PET-OMat-S (machine-learned potential) predicts that MoP2 [C2/m, No. 12] (+2.4% strain along [001], no Poisson relaxation) has a strain energy Es of 8.424 meV per atom and a uniaxial normal stress (compression negative) of 7.329 GPa.
PET-OMAD-S (machine-learned potential) gives Mo5Ta3 [Imm2, No. 44] a bulk modulus of 230 GPa.
EAM (force field) predicts that TaPd [R-3m] has a cell volume per atom of 16.7 Å^3/atom.
SevenNet-0 (machine-learned potential) gives Ce2S2Cl5 [Cmmm, No. 65] a cell volume per atom of 34.5 Å^3/atom.
DFT-HSE06 predicts that stishovite (SiO2) [P4_2/mnm, No. 136] has a theoretical direct band gap of 7.553 eV. As measured, SiO2 (P42/mnm) has an optical gap of 8.75 eV (single crystal, 290 K, optical absorption threshold).
LAK gives ZnMgO2 [I-42d, No. 122] (biaxial ε∥ = +1.5%, (001) plane) a theoretical bandgap of 2.68 eV. Measurements on Mg0.5Zn0.5O (alloy) find a band gap of 4.5 eV (film).
PET-MAD-S 1.6 (machine-learned potential) predicts that MoHfSi3C5 [P3m1, No. 156] has a formation energy per atom of -0.08 eV per atom.
r2SCAN+D3(BJ) gives CH2ClI [Pna2_1, No. 33] (+1% biaxial strain parallel to (001), zero out-of-plane strain) a hole effective mass (harmonic mean over directions) of 2.815 m_0.
DFT-PBEsol predicts that NbV8Mo [C2/m] has a cell volume per atom of 13.6 Å^3/atom.
rev-vdW-DF2 gives VWSTe3 [P3m1, No. 156] (FM state) a net spin moment of 0.13 μB/atom.
DFT-HSE06 gives AuRbS2 [Cmcm, No. 63] (remark: doubtful) a hole effective mass (harmonic mean over directions) of 1.229 m_0.
DFT-PBEsol predicts that Al2InN2As [P3m1, No. 156] has a density of states N(E) averaged over approximately EF ± 0.2 eV of 0.146 states/eV per atom.
r2SCAN+D3(BJ) gives S2As2O9 [P21/c] a cell volume per atom of 13.8 Å^3/atom. Measurements on it find a volume of 14.13 Å³/atom (diffraction).
DFT-r2SCAN gives Na5RbAs2 [Immm, No. 71] (biaxial ε∥ = -1%, (010) plane) a strain energy Es of 0.886 meV per atom and an average in-plane stress (tensile positive) of -0.405 GPa.
RPA@r2SCAN predicts that NbTiSr2O6 [Fm-3m, No. 225] has a formation energy per atom of -3.23 eV per atom.
DFT-r2SCAN predicts that MnCu2Ga [P4/mmm] (remark: not the ground state) has a formation energy per atom of -0.10 eV per atom.